First-principles data

| compound | space group | case | method | remark | result | experiment |
|---|---|---|---|---|---|---|
| ZrTiPd2Cu2In2 | P-4m2 | - | SG4 | - | E_f -0.45 eV atom⁻¹ | - |
| monoclinic Ba2CdB2O6 | #12 | uniaxial strain ∥ [010]: +1% | r2SCAN | - | total (electronic + ionic) dielectric constant 12.2 | - |
| tetragonal FeCo2PtN | #123 | - | HSE06 | - | E_f -0.28 eV atom⁻¹ | - |
| rhombohedral Pb2Zn3S3Se2 | #160 | - | r2SCAN+rVV10+SOC | - | V/N 25.4 Å³ per atom | - |
| cubic KF | #225 | - | PBEsol | without LO-TO splitting | highest Γ-point phonon frequency 183 cm-1 | highest zone-centre phonon 185.8 cm⁻¹ |
| orthorhombic SrSnO2 | #59 | - | HSE06 | - | computed minimum direct band gap 1.919 eV | - |
| trigonal NaLiMgSe2 | #156 | - | ωB97X | - | computed band gap E_g 7.70 eV | - |
| CuCNTe | R3m | - | DD-r2SCANH | - | computed minimum direct band gap 2.960 eV | - |